Q: What does r²SCAN+rVV10 give for Rb2SiAs2 (space group Ibam)?
A: The formation energy per atom is -0.58 eV per atom.

Q: What does r2SCAN give for the (31-1) surface of La2C2Se (space group C2/c)?
A: The work function Φ is 2.61 eV.

Task: estimate the r2SCAN result for Sr2Ir2Ge (space group #71).
Answer: rms Fermi velocity 4.68 10⁵ m/s, plasma frequency along the a axis 5.13 eV, b-axis plasma frequency 4.25 eV and c-axis plasma energy ħω_p 1.88 eV

Task: estimate the r²SCAN+rVV10 result for CrB-type strontium monosilicide(010) surface.
Answer: E_surf 0.55 J/m^2

Task: estimate the r²SCAN+rVV10 result for In3AsSe2S (space group #31).
Answer: magnetic moment 0.00 μB/atom

Task: estimate the r2SCAN result for ScTa3O9 (space group P21/m).
Answer: calculated VBM–CBM gap 3.88 eV

Q: What does HSE06 give for InNbO3 (space group #227)?
A: The magnetic moment is 0.00 μB/atom.

Q: What does r²SCAN, with independent particles give for Nd2Ru3Pd (space group #166)?
A: The film extinction coefficient at 248 nm is 2.73 and the thin-film refractive index (n) at λ = 248 nm is 1.65.

Q: What does DD-r²SCANH with spin-orbit coupling give for Sr2In2SnS7 (space group #11)?
A: The energy by which the lowest direct gap exceeds the band gap with the DD-r2SCANH functional is 0.05 eV.

Task: estimate the r²SCAN+D4 result for the (110) surface of SiS (space group Pnma).
Answer: E_surf 0.26 J/m^2

Task: estimate the r²SCAN+U result for InV3O9 (space group #15).
Answer: Debye sound velocity 2.84 km s⁻¹, fastest elastic wave speed in any crystal direction 5.01 km s⁻¹, minimum sound velocity over all directions 2.02 km s⁻¹, acoustic impedance Z (polycrystal) 13.8 MRayl and amorphous limit of the lattice thermal conductivity at 300 K from the Cahill model 0.75 W/mK

Q: What does r2SCAN give for open-framework Si (Si24) (space group Cmcm)?
A: The bulk modulus K is 84 GPa.
As measured, Si (Cmcm) has a bulk modulus of 91 GPa (powder, synchrotron X-ray diffraction in a diamond anvil cell).